Simulation summary

compound & space group & system & method & remark & result & measured \\
\hline
monoclinic Ba₂CuAuO₄ & No. 12 & - & SevenNet-l3i5 (machine-learned potential) & - & heat of formation -1.5 eV/atom & - \\
cubic Ta₂TiIr & No. 225 & - & DFT-LDA & without LO-TO splitting & top zone-centre optical mode 276 cm-1 & - \\
MnP-type platinum monogermanide & - & - & r2SCAN+SOC & - & heat of formation -0.4 eV/atom & formation enthalpy = -90.79 kJ/mol (direct synthesis calorimetry) \\
L12 TiPd₃ & - & -1.5% biaxial strain parallel to (111) & HSE & - & mean carrier speed at the Fermi energy 3.259 10⁵ m/s; energy relative to the unstrained structure 8.632 meV per atom; avg. in-plane stress (+ = tension) -6.455 GPa & - \\